When ordered NiGe0.5Si0.5 (Pmn21) is calculated with SevenNet-0 (machine-learned potential), the Hill-averaged shear modulus GH is 31.23 GPa, the Hill-averaged Young's modulus is 87.54 GPa, the ν_VRH is 0.402, the longitudinal wave velocity of the polycrystalline aggregate is 5.206 km s⁻¹, the speed of sound (shear waves, polycrystal) is 2.110 km s⁻¹ and the θD from the mean sound velocity is 303.2 K.
We ran GLLB-SC on ordered Ge0.25Si0.75O2 (C2) (ε_[010] = -0.5%, uniaxial) and found that its me* is 0.68 mₑ.
When Ta2NbMoP4 (Pmm2) is calculated with r2SCAN meta-GGA, the electronic density of states near the Fermi level (within about 0.2 eV) is 0.306 states/eV per atom.
When TaP (P-6m2) is calculated with rSCAN, the electronic density of states near the Fermi level (within about 0.2 eV) is 0.152 states/eV per atom and the average Fermi velocity is 4.277 10⁵ m/s.
When CsLuTi2O6 (Amm2) (at 1.5 GPa) is calculated with r2SCAN meta-GGA, the V/N is 13 A^3/atom.
When Si3CSn2 (P3m1) (+3% isotropic strain within the (0001) plane) is calculated with DFT-LDA, the V/N is 21 A^3/atom.
When HfO2 (P3121) is calculated with revPBE, the calculated electronic band gap is 4.6 eV. When HfO2 (P21/c) is measured, the band gap is 5.9 eV.
When RbMnSb (P4/nmm) is calculated with GGA-PBE, the calculated smallest direct gap is 0.706 eV.